First-principles data

r2SCAN meta-GGA run on Ba2Pd3ZnSn4 (space group P-4m2) finished: V/N = 24.6 A^3/atom
r2SCAN+rVV10 run on CsTcHBr6 (space group P-1) finished: V/N = 29.1 A^3/atom
r2SCAN+rVV10 run on Au2HfBr6 (space group C2/c) finished: V/N = 30.6 A^3/atom
r2SCAN meta-GGA run on KRaCuF6 (space group P312) finished: V/N = 18.3 A^3/atom
r2SCAN meta-GGA run on Ti2CrRu (space group P4/mmm) finished: V/N = 14.5 A^3/atom
r2SCAN meta-GGA run on Cs4Pa3O10 (space group I4/mmm) finished: V/N = 19.0 A^3/atom
r2SCAN meta-GGA run on Ti3InO (space group Pm-3m) finished: V/N = 14.8 A^3/atom
r2SCAN meta-GGA run on Sc4CoGa (space group C2/c) finished: V/N = 20.6 A^3/atom
r2SCAN meta-GGA run on YScCuAl (space group F-43m) finished: V/N = 20.6 A^3/atom
r2SCAN+rVV10 run on Pb2PtBr8 (space group C2/m) finished: V/N = 32.1 A^3/atom
r2SCAN meta-GGA run on Ni4PdPt4 (space group I4/mmm) finished: V/N = 13.4 A^3/atom
r2SCAN meta-GGA run on RbPb2P5O15 (space group Pc) finished: V/N = 14.3 A^3/atom [expt.: volume = 14.37 Å³/atom (296 K, diffraction)]
r2SCAN meta-GGA run on Rb3Ag2HAs4O14 (space group P-1) finished: V/N = 16.7 A^3/atom
r2SCAN meta-GGA run on La2Ag5Zn3 (space group Ibam) finished: V/N = 20.9 A^3/atom
r2SCAN+U run on CsLiCeBr5 (space group C2/c) finished: V/N = 39.8 A^3/atom
r2SCAN meta-GGA run on Zr2Ta4Zn3C3 (space group C2/c) finished: V/N = 14.8 A^3/atom
r2SCAN+rVV10 run on Tl3AsBr6 (space group P21/c) finished: V/N = 32.6 A^3/atom
r2SCAN+rVV10 run on KCuInCl6 (space group C2) finished: V/N = 26.8 A^3/atom
r2SCAN meta-GGA run on TlScSb2O8 (space group Cmmm) finished: V/N = 12.5 A^3/atom
r2SCAN meta-GGA run on YMg2Au (space group Cmcm) finished: V/N = 22.8 A^3/atom
r2SCAN+rVV10 run on Na2RaAs4 (space group C2/c) finished: V/N = 27.0 A^3/atom
r2SCAN+rVV10 run on La6GeS5 (space group C2/m) finished: V/N = 26.2 A^3/atom
r2SCAN meta-GGA run on ordered Ag3Ga0.25Al0.75 (space group P4/mmm) finished: V/N = 16.7 A^3/atom
r2SCAN meta-GGA run on NiCu5 (space group Cm) finished: V/N = 11.2 A^3/atom